Simulation summary

We ran GW (G0W0@r²SCAN) on CsIrS₂ (R-3m) (start: r²SCAN) and found that its calculated electronic band gap is 2.09 eV.
We ran HSE06 on KCr3O8 (C2/m) and found that its calculated electronic band gap is 3.04 eV.
When ScMg₅Pt₆Sn₃ (P3m1) is calculated with PBE, the calculated electronic band gap is 0.00 eV.
When SbI₃Cl₆ (C2/m) is calculated with HSEsol, the calculated electronic band gap is 2.34 eV.
When U₂RhC₂ (I4/mmm) is calculated with PBE, the calculated electronic band gap is 0.00 eV. In the lab, it shows a band gap of 0 eV (a metal, no gap).
When W₃BC (Cmcm) is calculated with r²SCAN, the calculated electronic band gap is 0.00 eV.
We ran HSE06 on Y₃SbSe₆ (P2₁/m) and found that its calculated electronic band gap is 1.87 eV.
We ran r²SCAN+D3 on divanadium nitride (Pmmn) and found that its calculated electronic band gap is 0.00 eV.